Simulation summary

LaCuSi in P63/mmc by GGA-PBEsol => bulk modulus 89 GPa
Na2MgSi3O8 in P21 by HSE06 hybrid DFT => formation energy -2.73 eV/atom
AgCuCdSiTe4 in I-4 by r2SCAN meta-GGA => volume 29.6 Å³/atom
Sr2CaSb2 in Ibam by r2SCAN+rVV10 => bulk modulus 33 GPa
Ti2V2O7 in P-1, temperature: 300, mass of: V, mass: 99.4 by Boltzmann equation in r2SCAN+U, with V's mass set to 99.4 => mean width of the phonons, as a share of their frequency, at 300 K by the Boltzmann equation in r2SCAN+U, with one element's mass changed 1.70 %, share of the lattice thermal conductivity that is tunnelling between modes at 300 K by the Boltzmann equation in r2SCAN+U, with one element's mass changed 6.00 %, share of the heat-carrying phonons' scattering that is by four-phonon collisions at 300 K by the Boltzmann equation in r2SCAN+U, with one element's mass changed 3.0 %, free path beyond which half of the heat is carried at 300 K by the Boltzmann equation in r2SCAN+U, with one element's mass changed 67.7 nm
Ba5In4Te4S7 in Imm2 by HSE06 hybrid DFT => calculated band gap 2.04 eV [experimental value: band gap 2.13 eV (optical absorption edge)]
Ti2Nb3Mo4 in P-3m1 by r2SCAN, from the optical spectrum => plasma energy of the free electrons 5.08 eV
NaCaBe2(BO3)2F in Cc by r2SCANh => magnetic moment 0.00 μB/atom